How well do first-principles methods describe TbZnB5O10 (P21/c)?

Volume: calculated: r2SCAN 8.92 Å³/atom | experiment: 9.00 Å³/atom (diffraction)